Simulation summary

monoclinic SnSiS₂Se₂ in C2, No. 5, +3% isotropic strain within the (001) plane by HSE06@PBE -> computed smallest valence-to-conduction band gap at the same k-point 2.652 eV
tetragonal SnInAg₉Au in P4mm, No. 99 by r²SCAN -> density of states within about 0.4 eV of the Fermi energy 0.279 states/eV per atom
monoclinic GeSn₂N₄ in P2₁/m, No. 11, under uniaxial strain of -2% in the [001] direction by HSE06@PBE -> computed bandgap 1.87 eV
orthorhombic ordered W₀.₂₅Mo₀.₇₅S₂ in Imm2, No. 44, +1.2% isotropic strain within the (010) plane by PBE+D3(BJ) -> computed bandgap 0.77 eV
trigonal GeTiO₄ in P312, No. 149, +1% isotropic strain within the (0001) plane by rigid-ion Morse (force field) (remark: doubtful) -> energy difference ΔE with respect to the unstrained lattice 2.330 meV per atom, average in-plane normal stress (+ tensile, − compressive) 1.690 GPa
orthorhombic platinum silicide by GGA-PBE -> volume 15.4 Å³/atom [expt.: volume 14.79 Å³/atom (diffraction)]
monoclinic TiBaO₂S in Pm, No. 6, -2.4% axial strain along [010] at fixed cross-section by HSE -> computed smallest valence-to-conduction band gap at the same k-point 2.815 eV
monoclinic Pd₂CoRh in C2/m, No. 12 by SevenNet-l3i5 (machine-learned potential) (remark: without LO-TO splitting) -> highest-frequency Γ mode without LO–TO splitting 236 cm-1
rhombohedral lanthanum aluminate, +1% isotropic strain within the (0001) plane by GGA-PBEsol -> computed smallest valence-to-conduction band gap at the same k-point 3.968 eV [expt.: unstrained LaAlO3 (perovskite, R-3c): band gap 5.6 eV]
trigonal Mg₂Pb₂Li₂O₅ in P3̄m1, No. 164 by PBE+D3(BJ) -> volume 11.8 Å³/atom
monoclinic ordered PtS₀.₅Se₁.₅ in P2₁/m, No. 11 by GGA-PBE -> density of states within about 0.4 eV of the Fermi energy 0.226 states/eV per atom
AuNiPdSn in P3m1, -1% biaxial strain in the (11-20) plane by GGA-PBE (remark: doubtful: the k-mesh, or the interpolation on it, may be too coarse) -> density of states within about 0.2 eV of the Fermi energy 0.487 states/eV per atom
beta-SnSe in Cmcm, +1.6% biaxial strain in the (010) plane by rev-vdW-DF2 -> lattice constant a 4.332 Å, b lattice parameter 11.72 Å, unit cell dimension c 4.342 Å, mass per unit volume 5.958 g cm⁻³, mean nearest-neighbour distance 2.729 Å, minimum first-shell coordination distance d_min of Sn 2.729 Å [expt.: unstrained SnSe (Pnma): density 6.2 g/cm³]
trigonal Sc₅YN₆ in P3̄m1, No. 164, +2.4% isotropic strain within the (0001) plane by GGA-PBEsol -> density of states within about 0.4 eV of the Fermi energy 0.041 states/eV per atom, energy difference ΔE with respect to the unstrained lattice 18.20 meV per atom, average in-plane normal stress (+ tensile, − compressive) 10.20 GPa
ZnCdBi4O12 in Pm, +0.8% biaxial strain in the (100) plane by GGA-PBE -> energy difference ΔE with respect to the unstrained lattice 0.686 meV per atom, average in-plane normal stress (+ tensile, − compressive) 1.176 GPa
delafossite CuAlO2 in R-3m by r²SCAN -> computed bandgap 2.25 eV
monoclinic In₃ScY₂N₆ in C2, No. 5, under uniaxial strain of +2.4% in the [001] direction by GW (G0W0@PBE) -> computed smallest valence-to-conduction band gap at the same k-point 1.700 eV
Cd10SSe9 in Cm by SevenNet-0 (machine-learned potential) -> Voigt–Reuss–Hill shear modulus 13.23 GPa, Young's modulus E in the Hill approximation 36.17 GPa
tetragonal Ti₂PbSrO₆ in P4/mmm, No. 123, +2% isotropic strain within the (001) plane by r²SCAN -> energy difference ΔE with respect to the unstrained lattice 10.44 meV per atom, average in-plane normal stress (+ tensile, − compressive) 6.679 GPa
hexagonal indium nitride by HSE -> computed bandgap 0.71 eV [expt.: band gap 0.69 eV]
PtTaS₃Se, free-standing 2D crystal, biaxially strained in plane by +1% by GGA-PBEsol -> density of states within about 0.2 eV of the Fermi energy 0.629 states/eV per atom, energy difference ΔE with respect to the unstrained lattice 1.540 meV per atom, avg. in-plane σ2D (tension > 0) 0.889 N/m
monoclinic Sn₂Au₂CuAg₃ in Pm, No. 6 by vdW-DF-cx -> computed bandgap 0.00 eV
tetragonal vanadium dioxide (VO₂) in I4₁/amd, No. 141 by HSEsol -> net spin moment 0.33 μB/atom
rhombohedral GaInPSb in R3m, No. 160 by PET-OMat-S (machine-learned potential) -> Voigt–Reuss–Hill shear modulus 29.28 GPa, Young's modulus E in the Hill approximation 73.56 GPa, C11 95.83 GPa, C12 31.93 GPa, C13 23.10 GPa, C33 105.0 GPa